DFT results

* monoclinic In2Si2Te3S3 [Cm]: rVV10 calculated bandgap 0.38 eV
* ZrGeO4 [I41/a], +1.6% biaxial strain in the (100) plane: DFT (PBEsol) calculated bandgap 3.74 eV
* sphalerite ZnSe, +4.5% uniaxial strain along [110]: HSE06 hybrid DFT calculated bandgap 2.23 eV [expt.: ZnSe (F-43m): band gap 2.7 eV (p-type)]
* rhombohedral TiAs2S6 [R3], -0.75% biaxial strain in the (0001) plane: rVV10 calculated bandgap 1.11 eV
* cubic CuSn2 [Fm-3m]: DFT (PBEsol) calculated bandgap 0.00 eV
* trigonal RbMoSeO6 [P312], +3% uniaxial strain along [11-20]: WC calculated bandgap 0.00 eV
* orthorhombic VMoIrCu [Pmmm]: HSEsol calculated bandgap 0.00 eV
* tetragonal Rb2BiOF5 [I4mm]: DFT-LDA calculated bandgap 2.04 eV
* rhombohedral Zn2Mg2SeTe3 [R3m]: DD-RSH-CAM calculated bandgap 2.96 eV
* KHI2 [I4/mcm], -1.5% biaxial strain in the (001) plane: vdW-DF3-opt1 calculated bandgap 3.65 eV
* monoclinic MgAuO2 [C2/m]: mBJ calculated bandgap 0.97 eV
* TiAlSb [P4/nmm], on the lattice of TiGaSb: HSE06 hybrid DFT calculated bandgap 0.00 eV
* monoclinic Be3ZnSeTe3 [Pm], -1% biaxial strain in the (100) plane: GLLB-SC calculated bandgap 2.36 eV
* orthorhombic InGaAl2P4 [Amm2]: TASK calculated bandgap 2.13 eV
* ZrMnCo3Cu [R3m]: HSE06 hybrid DFT calculated bandgap 0.00 eV
* rhombohedral LiAg3TiSeS3 [R3m]: DD-RSH-CAM calculated bandgap 3.02 eV
* orthorhombic MgSnO3 [Pnma]: optB88-vdW calculated bandgap 2.28 eV [expt.: MgSnO3 (phase not stated): optical gap 3.38 eV (film, direct allowed, spray-deposited from 1:1 Mg:Sn solution, annealed at 500 C, Tauc plot)]
* trigonal Ga7AlTe8 [P3m1], on the lattice of Ga7AlSe8: r²SCAN+D3(BJ) calculated bandgap 0.33 eV
* RbBa2TaO5 [Immm]: DSH calculated bandgap 6.19 eV
* tetragonal Ba3Ga2O6 [I4/mmm]: HSE06 hybrid DFT calculated bandgap 2.41 eV
* tetragonal BeCdSi2As4 [I-4], -0.75% uniaxial strain along [001]: TPSSh calculated bandgap 1.75 eV
* w-BAs: DFT (PBEsol) calculated bandgap 1.02 eV [expt.: BAs (zincblende, F-43m): band gap 1.83 eV (single crystal, UV-Vis transmission)]
* tetragonal Hg5S3Te2 [I-4m2]: MVS calculated bandgap 0.52 eV
* hexagonal MoP, -1.5% biaxial strain in the (11-20) plane: HSE06 hybrid DFT calculated bandgap 0.00 eV [expt.: unstrained MoP (P-6m2): band gap 0 eV (a metal, no gap)]
* tetragonal O [P42/mnm], at 1.5 GPa: QSGW calculated bandgap 9.09 eV
* rhombohedral Pb3SnSe2Te2 [R3m]: GW (G0W0@r²SCAN) calculated bandgap 0.57 eV
* TiV2TaC4 [Pmm2]: r2SCAN meta-GGA calculated bandgap 0.00 eV
* ZnCdSn3O8 [Cm], +1.5% uniaxial strain along [010]: r2SCAN meta-GGA calculated bandgap 1.89 eV
* tetragonal IrRhPt10 [I4/mmm], at 3 GPa: LDA (VWN) calculated bandgap 0.00 eV
* rhombohedral SnGeSSe [R3m], at 1.5 GPa: WC+SOC calculated bandgap 0.19 eV
* cubic CuPdAs [F-43m]: r²SCAN+rVV10 calculated bandgap 0.00 eV
* rhombohedral YCa2SbO6 [R3]: HSE06 hybrid DFT calculated bandgap 5.63 eV